Simulation summary

According to DFT (r2SCAN), Mg2TaO3 in P-3m1 has a bulk modulus of 213 GPa. At the SCAN level, Cs2SnCl2At2 in I4/mmm shows a calculated direct band gap of 1.718 eV. At the DFT (r2SCAN) level, Ta3Ni in Pm-3n (on the lattice of Ta3Ru) shows a νH of 0.283, a longitudinal sound speed in the polycrystalline material of 4.545 km/s, a polycrystalline shear wave velocity of 2.501 km/s and a θD from the mean sound velocity of 322.9 K. At the rVV10 level, C4H10Cl2N10Zn in C2/c (+1.2% isotropic strain within the (001) plane) shows a calculated band-gap energy of 4.2 eV. In experiments on MgSiO3 (R-3), the volume is 8.75 Å³/atom (diffraction). At the hybrid DFT (HSE06) level, akimotoite (MgSiO3) in R-3 shows a V/N of 9 Å3/atom. At the EAM (force field) level, Co2Pt2NiAl in C2/m (+3% strain applied along the [001] axis) shows a total energy per atom referenced to zero strain of 5.164 meV per atom and an applied uniaxial stress (σ > 0 for tension) of 4.172 GPa. At the DFT-PBEsol level, CaCu6Si2 in P4/mmm shows a formation energy per atom of -0.2 eV atom⁻¹. According to hybrid DFT (HSE06), Cs2CdAsH in P21/m has an effective mass of electrons of 0.38 m_0. According to MACE-MPA-0 (machine-learned potential), Ba3SrGe2O8 in Amm2 has a formation energy per atom of -2.5 eV atom⁻¹. According to DFT (LDA), FeCuGa2 in P4/mmm has a DOS near EF (about ±0.2 eV) of 0.611 states/eV per atom, an average Fermi velocity of 3.883 10⁵ m/s, a spin polarization P close to the Fermi level of -21.83 % and a highest spin moment of any atom of 1.210 μB. At the DFT (r2SCAN) level, RbAg3I6 in Cmmm (under 1.5 GPa pressure) shows a calculated band-gap energy of 0.0 eV. At the vdW-DF-cx level, Hf2Co6C in Fm-3m shows a net spin moment of 0.1 Bohr magnetons per atom. According to vdW-DF2, CsZnP in P-6m2 (-0.8% strain applied along the [1-100] axis) has a V/N of 30 Å3/atom. According to DFT-PBEsol, CrWNi10 in Cm has a V/N of 11 Å3/atom. According to vdW-DF, CS2 in P42/mnm (+1.5% biaxial strain in the (001) plane) has a calculated band-gap energy of 2.8 eV. According to RS-DDH, C6H4Br2S in P21/c (under 0.5 GPa pressure) has a calculated band-gap energy of 4.4 eV. Experimentally, AlGaO3 (alloy, R-3c) has a band gap of 6.45 eV (film, XPS energy-loss onset). At the r2SCANh level, AlGaO3 in C2/c shows a calculated band-gap energy of 4.7 eV. According to LMBJ, Cs2Cu2Cd2Se3S in Cm (+2.25% uniaxial strain along [100]) has an effective mass of electrons of 0.41 m_0. According to vdW-DF3-opt1, GaAl5P5As in P3m1 has a calculated direct band gap of 1.741 eV. According to r2SCAN+D3(BJ), C12H4Sb2Se2 in P-1 has a V/N of 14 Å3/atom. At the mBEEF level, Rb3PoF in Pm-3m shows an effective mass of electrons of 0.25 m_0. According to DFT (LDA), RbKNaSb in P-3m1 has a hole effective mass (harmonic mean over directions) of 0.666 m_0. According to DFT-PBEsol, MnFeCo3Ni3 in C2/m has a net spin moment of 1.4 Bohr magnetons per atom. According to mTASK, LaCoZn3 in Pm-3m (under 5 GPa pressure) has a DOS near EF (about ±0.2 eV) of 0.507 states/eV per atom, a spin polarization P close to the Fermi level of -13.99 % and a highest spin moment of any atom of 1.342 μB.